zinc-blende InP (+2% equibiaxial strain in (110)) was studied in GFN1-xTB (tight binding), where its volume equals 27.3 Å³/atom. In the lab, unstrained InP (F-43m) shows a volume of 25.41 Å³/atom (diffraction).